Simulation summary

Q: What does HSE06 give for Ba2Pt3CuSn4 (P-4m2) (+4.5% uniaxial strain along [001])?
A: The volume is 24.4 Å³/atom.

Q: What does r2SCAN give for lead cadmium selenide (Pb3CdSe4) (#123) (P4/mmm order)?
A: The volume is 28.0 Å³/atom.

Task: estimate the PBEsol result for AuIn (P21/m).
Answer: volume 20.5 Å³/atom

Task: estimate the PBEsol result for zirconium niobium oxide (ZrNbO4) (#166) (-1% uniaxial strain along [0001]).
Answer: volume 10.4 Å³/atom

Task: estimate the PET-MAD-S 1.6 (machine-learned potential) result for Sn4Pb6Se4TeS5 (#6).
Answer: volume 28.6 Å³/atom

Task: estimate the r2SCAN result for intermetallic Zr4RuAu (#123).
Answer: volume 20.1 Å³/atom

Task: estimate the r2SCAN result for Pt5NiAs (P4/mmm).
Answer: volume 15.5 Å³/atom

Q: What does HSE06 give for cadmium tin zinc telluride (CdSnZn2Te4) (#82) (+0.75% biaxial strain in the (001) plane)?
A: The volume is 34.5 Å³/atom.

Q: What does r2SCAN give for intermetallic Ti3FeCu (#69)?
A: The volume is 15.0 Å³/atom.

Q: What does vdW-DF2 give for indium aluminum chloride (InAlCl6) (#5)?
A: The volume is 26.0 Å³/atom.

Q: What does r2SCAN give for lanthanum iridium nickel phosphide (La2Ir3NiP4) (#115)?
A: The volume is 16.9 Å³/atom.

Q: What does GFN1-xTB (tight binding) give for W3Se4STe (#8) (at 1 GPa)?
A: The volume is 18.2 Å³/atom.

Task: estimate the PBEsol result for intermetallic Nb2V3Mo (#166) (-2% biaxial strain in the (0001) plane).
Answer: volume 15.0 Å³/atom

Q: What does SevenNet-l3i5 (machine-learned potential) give for CrPtPdNi (P2/m) (-0.8% biaxial strain in the (010) plane)?
A: The volume is 13.5 Å³/atom.

Q: What does PBEsol give for cobalt silicide (Co2Si) (#194)?
A: The volume is 10.3 Å³/atom.
When Co2Si (Pnma) is measured, the volume is 10.89 Å³/atom (diffraction).

Task: estimate the r²SCAN+rVV10 result for intermetallic PtAu2InBi (#156).
Answer: volume 24.2 Å³/atom